Computed values

## Ga3AlN4 (P-4m2)
r2SCAN results
shear modulus: 117 GPa
Young's modulus: 294 GPa

## Mo2Ba3O9 (R-3c)
HSE06 results
computed least direct gap: 4.40 eV
density: 5.98 g/cm³
energy above competing phases: 23 meV/atom

## rock-salt magnesium selenide, (100) slab
r2SCAN results
surface energy: 0.40 J/m²

## AgSr (Pnma)
r2SCAN+rVV10 results
bulk modulus: 32 GPa

## CuErBaS3 (Cmcm), (011) slab
r2SCAN results
surface energy: 0.59 J/m²

## Au4Pd3La2 (Fmmm), (011) slab
r2SCAN results
surface energy: 1.15 J/m²

## Nb4TaC5 (Immm)
r2SCAN results
elongation of the equilibrium shape: 1
flatness of the equilibrium shape: 1.007
mean surface energy of the equilibrium shape: 1.60 J/m²
formation energy of a 5 nm particle: -0.482 eV per atom
sphericity of the equilibrium shape: 0.81

## tetradymite-type Sb2Te2Se (R-3m)
HSE06 results
computed band gap: 0.21 eV
lab value: band gap 0.34 eV (296 K, optical transmission)